{"compound": "Sn4PbTe5", "space_group": "I4/mmm", "method": "DFT (r2SCAN)", "average volume per atom [Å³ per atom]": 32.8}
{"compound": "CdGa2O4", "space_group": "R3m", "method": "WC", "remark": "doubtful: it includes the strain energy of another functional's geometry", "formation enthalpy [eV atom⁻¹]": -1.71, "measured": "CdGa2O4 (Fd-3m): formation enthalpy -1356 kJ/mol (298 K, Kubaschewski's thermochemical tables)"}
{"compound": "SrCrF6", "space_group": "Fm-3m", "method": "DFT (r2SCAN)", "remark": "doubtful: the run may have ended in a false, metastable or unconverged electronic or spin state", "average DOS within approximately ±0.2 eV of the Fermi level [states/eV per atom]": 0.980, "spin polarization near EF [%]": 100}
{"compound": "Ga4AlN2As3", "space_group": "R3m", "system": "-1% biaxial strain in the (0001) plane", "method": "PET-MAD-S 1.6 (machine-learned potential)", "total energy per atom referenced to zero strain [meV per atom]": 2.158, "avg. in-plane stress (+ = tension) [GPa]": -1.971}
{"compound": "Cd3Dy", "space_group": "Fm-3m", "method": "BLYP+U+SOC", "remark": "not the ground state", "average DOS within approximately ±0.2 eV of the Fermi level [states/eV per atom]": 0.539, "largest local magnetic moment (spin contribution) [μB]": 4.908, "maximum absolute m_orb over all atomic sites [μB]": 1.883}
{"compound": "La2Co2Pb", "space_group": "R-3m", "method": "DFT (r2SCAN)", "formation enthalpy [eV atom⁻¹]": 0.13}
{"compound": "Fe4Co4PtNi", "space_group": "Amm2", "system": "-4.5% uniaxial strain along [001]", "method": "DFT (r2SCAN)", "calculated band-gap energy [eV]": 0.00}
{"compound": "InPd6Te", "space_group": "P4/mmm", "system": "-1% uniaxial strain along [110]", "method": "r²SCAN+SOC", "average volume per atom [Å³ per atom]": 16.3}
{"compound": "BaMg2Si2O7", "space_group": "C2/c", "system": "+3% biaxial strain in the (001) plane", "method": "PET-MAD-S 1.6 (machine-learned potential)", "remark": "without LO-TO splitting", "highest Γ-point phonon frequency [cm^-1]": 1022}
{"compound": "rock-salt KBr", "system": "-1.5% uniaxial strain along [111]", "method": "DFT (PBEsol)", "static relative permittivity": 5.2, "measured": "unstrained KBr (Fm-3m): static permittivity 4.78 (298 K, at 2 MHz)"}
{"compound": "TaCu2Al5", "space_group": "I4/mmm", "method": "DFT (r2SCAN)", "average volume per atom [Å³ per atom]": 14.4}
{"compound": "Y2Cu4As5", "space_group": "I4/mmm", "system": "+0.8% uniaxial strain along [110]", "method": "hybrid DFT (HSE06)", "average DOS within approximately ±0.4 eV of the Fermi level [states/eV per atom]": 0.246, "total energy per atom referenced to zero strain [meV per atom]": 0.450, "uniaxial stress (tension positive) [GPa]": 0.951}
{"compound": "YAgSe2", "space_group": "C2/m", "method": "DFT (PBEsol)", "electron band mass [mₑ]": 0.94}
{"compound": "Hf4MgN2Te", "space_group": "P-6m2", "method": "SevenNet-0 (machine-learned potential)", "average volume per atom [Å³ per atom]": 17.2}
{"compound": "C3H5N3O8", "space_group": "Cmc2_1", "system": "-1% biaxial strain in the (001) plane", "method": "rVV10", "remark": "doubtful", "directionally averaged hole effective mass (harmonic mean) [mₑ]": 8.081}
{"compound": "Sb2Se2Te", "space_group": "R3m", "system": "+0.75% shear strain between [11-20] and [1-100]", "method": "B1WC", "calculated band-gap energy [eV]": 0.85}
{"compound": "Sc2GaF9", "space_group": "P-3m1", "system": "-1.2% uniaxial strain along [0001]", "method": "PET-MAD-S 1.6+D3(BJ) (machine-learned potential)", "average volume per atom [Å³ per atom]": 15.2}
{"compound": "MnAg3", "space_group": "Pm-3m", "method": "DFT (r2SCAN)", "remark": "not the ground state", "formation enthalpy [eV atom⁻¹]": 0.06}
{"compound": "ScGe2BiTe5", "space_group": "P3m1", "system": "-3% biaxial strain in the (0001) plane, other dimensions held", "method": "GLLB-SC", "directionally averaged hole effective mass (harmonic mean) [mₑ]": 0.162}
{"compound": "Sc3RhCu2Al3", "space_group": "P-62m", "method": "DFT (r2SCAN)", "formation enthalpy [eV atom⁻¹]": -0.63}
{"compound": "Pb3SnSe4", "space_group": "Cmmm", "method": "MACE-MPA-0 (machine-learned potential)", "Hill shear modulus [GPa]": 21.26, "Young's modulus E in the Hill approximation [GPa]": 55.02, "Poisson's ratio (Voigt–Reuss–Hill average)": 0.294, "polycrystalline P-wave velocity [km s⁻¹]": 3.134, "transverse elastic wave velocity in the polycrystal [km s⁻¹]": 1.694, "elastic Debye temperature θD [K]": 182.0}
{"compound": "ZrSn2Se6", "space_group": "P-31c", "method": "r²SCAN+D3(BJ)", "average volume per atom [Å³ per atom]": 26.5}
{"compound": "Ga2O3", "space_group": "C2/m", "method": "hybrid DFT (HSE06)", "calculated band-gap energy [eV]": 2.96, "measured": "Ga2O3 (monoclinic, C2/m): band gap 4.9 eV"}
{"compound": "V6MnCo", "space_group": "Cmmm", "system": "Cmmm order", "method": "DFT (r2SCAN)", "average DOS within approximately ±0.4 eV of the Fermi level [states/eV per atom]": 0.851, "energy relative to the ordered P4/mmm structure [meV per atom]": -0.341}